{"compound": "MgIn5O8", "space_group": "F-43m", "method": "GGA-PBEsol", "average volume per atom [Å³ per atom]": 13.5}
{"compound": "YScCS", "space_group": "#160", "system": "(11-20) face, 8.9 Å thick layer", "method": "HSE", "remark": "doubtful: it includes the strain energy of another functional's geometry", "surface energy σ [J/m²]": 1.77}
{"compound": "rock-salt GaN", "system": "sodium-on-gallium substitution (Na_{Ga}), substitution level 1/27", "method": "GGA-PBEsol", "ΔE_sub [eV]": 2.09}
{"compound": "InSnTe", "system": "antimony-on-tin substitution (Sb_{Sn}) in a sheet, substitution level 1/8", "method": "TPSS", "work function Φ [eV]": 4.08}
{"compound": "Y2Cu3GaGe4", "space_group": "#115", "system": "neutral germanium monovacancy (V_{Ge}) (site 2 of 3), calculated in a cell of 30 atoms", "method": "HSE", "density of states N(E) averaged over approximately E_F ± 0.4 eV [states/eV per atom]": 0.188}
{"compound": "FeCo2S4", "space_group": "#141", "system": "neutral cobalt monovacancy (V_{Co}), calculated in a cell of 28 atoms", "method": "HSE", "density of states N(E) averaged over approximately E_F ± 0.4 eV [states/eV per atom]": 0.267}
{"compound": "TaW3S2Se6", "space_group": "#187", "system": "neutral antisite sulfur on the selenium sublattice (S_{Se}) (site 2 of 3), 48-site supercell, all Δμ = 0 relative to the elemental phases", "method": "PET-OMAD-S (machine-learned potential)", "remark": "doubtful: it includes the strain energy of another functional's geometry", "energy of formation [eV]": -0.41}
{"compound": "CdHgSSe", "space_group": "P3m1", "system": "I substituting for S (next to 4 Cd), 1 in 9", "method": "HSE", "calculated energy gap between occupied and unoccupied states [eV]": 0.000}
{"compound": "Rb2SrSn2Se4", "space_group": "C2/m", "system": "I substituting for Se (7-fold site), 1 in 12", "method": "MACE-MPA-0+D3(BJ) (machine-learned potential)", "ΔE_sub [eV]": 0.16}
{"compound": "Hf4Ti4Ni3Pd", "space_group": "#6", "method": "vdW-DF-cx", "remark": "doubtful: it includes the strain energy of another functional's geometry", "enthalpy of formation [eV atom⁻¹]": -0.34}
{"compound": "Zr2SeTe3", "space_group": "Pm", "method": "LAK", "calculated electronic band gap [eV]": 0.00}
{"compound": "NbSiC2", "space_group": "#31", "system": "(1 0 0) face, 6.3 Å thick layer", "method": "MVS", "conduction band minimum below the vacuum level [eV]": 4.11}
{"compound": "Zr4GaSnC2", "space_group": "#187", "system": "(11-20) face, 8.3 Å thick layer", "method": "DFT-LDA", "remark": "doubtful: it includes the strain energy of another functional's geometry", "surface energy σ [J/m²]": 2.21}
{"compound": "orthorhombic EuCoO3", "system": "(0 0 1) face, 10.5 Å thick layer", "method": "HSE", "remark": "doubtful", "calculated electronic band gap [eV]": 1.97}
{"compound": "half-Heusler ZrRuSb", "system": "(1 1 0) face, 19.9 Å thick layer", "method": "HSE", "density of states N(E) averaged over approximately E_F ± 0.2 eV [states/eV per atom]": 0.856}
{"compound": "CdSbO2Cl", "space_group": "#11", "system": "(0 1 0) face, 12.0 Å thick layer", "method": "HISS+SOC", "calculated min. direct gap [eV]": 4.004}
{"compound": "Zr3RhCu2Al3", "space_group": "#189", "method": "MACE-MPA-0 (machine-learned potential)", "Hill-averaged shear modulus G_H [GPa]": 53.06, "VRH Young's modulus [GPa]": 137.6, "elastic constant C11 [GPa]": 172.1, "elastic constant C12 [GPa]": 69.52, "elastic constant C13 [GPa]": 94.04, "elastic constant C33 [GPa]": 158.2}
{"compound": "Ta7Mo", "space_group": "R-3m", "system": "neutral Ta vacancy (next to 14 Ta), 32-atom cell", "method": "r²SCAN", "density of states N(E) averaged over approximately E_F ± 0.4 eV [states/eV per atom]": 1.084}
{"compound": "Cd2SnS4", "space_group": "#82", "method": "r²SCAN", "enthalpy of formation [eV atom⁻¹]": -0.64}
{"compound": "PbFe2P4O14", "space_group": "#2", "system": "neutral antisite lead on the iron sublattice (Pb_{Fe}) (site 2 of 2), calculated in a cell of 42 atoms", "method": "MGGAC", "remark": "not the ground state", "calculated max. energy gap near E_F [eV]": 1.821, "calculated energy gap between occupied and unoccupied states [eV]": 0.027}
{"compound": "USeO5", "space_group": "#11", "experiment": "volume 15.22 Å³/atom (diffraction)", "method": "rVV10", "average volume per atom [Å³ per atom]": 15.3}
{"compound": "LaAg6Al2", "space_group": "#123", "system": "neutral lanthanum monovacancy (V_{La}), calculated in a cell of 36 atoms", "method": "OFR2", "density of states N(E) averaged over approximately E_F ± 0.4 eV [states/eV per atom]": 0.422}
{"compound": "In2Po5", "space_group": "#12", "method": "HSE06+D3", "average interlayer spacing [Å]": 6.862}
{"compound": "Ti2TaBi", "space_group": "P4/mmm", "system": "(110) surface, 12.3 Å film", "method": "HISS", "calculated electronic band gap [eV]": 0.00}